First-principles data

Crystal	Symmetry	Case	Theory	Remark	Result	lab value
GST124 (GeSb2Te4)	-	sheet, +2% uniaxial strain along the shortest lattice vector, other dimensions fixed	HSE06@PBE	-	theoretical minimum vertical band gap 0.718 eV	-
SnSb2O6	C2/c	-	PBEsol	doubtful: two programs disagree under PBEsol	reflectance R at λ = 589 nm 19.24 %; optical constant n at 589 nm 2.155; extinction coefficient at 589 nm 0.849	-
VZrPt2S8	P3m1	at 1.5 GPa	MVS	-	magnetic moment 0.09 μB per atom	-
InSbSe2Te	P3m1	-	rev-vdW-DF2	-	E_form -0.34 eV/atom	-
BiCa2NaO5	Immm	-	TASK	doubtful	harmonic mean of the directional hole effective masses 2.254 m_0	-
Mg5Hg3S7Se	P3m1	-	PBEsol	-	effective mass of electrons 0.14 m_0	-
Au2BeF4	I-42m	-	r²SCAN	-	unit cell dimension a 6.060 Å; theoretical density 7.891 g/cm³; average nearest-neighbour interatomic distance 1.809 Å	-
HfTiN2	R-3m	at p = 6 GPa	r²SCAN	-	near-Fermi-level density of states (DOS, window half-width ≈ 0.2 eV) 0.378 states/eV per atom; mean Fermi velocity ⟨vF⟩ 6.653 10⁵ m/s	-
TaNb3Ni8	P3m1	+1% biaxial strain in the (10-10) plane, other dimensions held	r²SCAN	-	near-Fermi-level density of states (DOS, window half-width ≈ 0.4 eV) 1.304 states/eV per atom; energy difference ΔE with respect to the unstrained lattice 3.765 meV/atom; mean in-plane normal stress in the tension-positive convention 4.984 GPa	-
hafnium germanate (HfGeO4)	Cmmm	-1.2% isotropic strain within the (100) plane	HSE06	-	theoretical minimum vertical band gap 3.474 eV; median optical transition energy 12.13 eV; energy difference ΔE with respect to the unstrained lattice 5.735 meV/atom; mean in-plane normal stress in the tension-positive convention -7.002 GPa	-
CuTl2Cl2Br2	I4/mmm	-1% isotropic strain within the (110) plane	r²SCAN	-	volume 27.0 A^3/atom	-
Ru2TaMg	Fm-3m	-	PBEsol	-	E_form -0.29 eV/atom	-
Cu5PS4Cl2	Amm2	-	PBEsol	-	theoretical density 4.571 g/cm³; average nearest-neighbour interatomic distance 2.194 Å; unit cell dimension a 6.801 Å; b-axis lattice constant 10.36 Å; lattice constant c 5.648 Å; first-shell ⟨d⟩ at the Cu site 2.309 Å	-
CdVBr4	C2/m	↑↑ spin arrangement	rVV10	-	volume 27.6 A^3/atom	-
HgAu2SiSSe3	Cm	-	PBEsol	-	theoretical density 7.838 g/cm³; average nearest-neighbour interatomic distance 2.333 Å; unit cell dimension a 8.582 Å; b-axis lattice constant 8.071 Å; lattice constant c 6.884 Å; lattice parameter β (conventional cell) 127.6 deg	-
8H-silicon carbide	P63mc	shear strain of +5.4% between the [11-20] and [1-100] directions	LDA	-	median optical transition energy 7.246 eV	-
α-bismuth oxide	-	+3% isotropic strain within the (001) plane	SevenNet-l3i5 (machine-learned potential)	-	volume 17.9 A^3/atom	unstrained Bi2O3 (P21/c): volume = 16.51 Å³/atom (diffraction)
Sn2NbS6	R-3	-	HSE06+D3(BJ)	-	theoretical E_gap 0.00 eV	-
TaTiLaO6	P-31c	-	HSE06	-	theoretical E_gap 5.26 eV	-
BiMgRbCl6	P312	at p = 3 GPa	HSE06	-	threshold energy for strong absorption (10 per micrometer) 5.130 eV; reflectance R at λ = 589 nm 8.902 %; optical constant n at 589 nm 1.851; extinction coefficient at 589 nm 0.000; optical constant n at 193 nm 2.483; extinction coefficient at 193 nm 0.650	-
C4H5BrIN3	P-1	-	TASK	doubtful	effective mass of electrons 8.50 m_0	-
AlInB2P4	I-42m	-	PBEsol	-	E_form -0.09 eV/atom	-
Cd5HgS2Te4	P3m1	-	HSE06	-	theoretical E_gap 0.81 eV	-
CaTa3N	Cmcm	-	PBEsol	without LO-TO splitting	maximum zone-center phonon frequency (no LO-TO splitting) 722 1/cm	-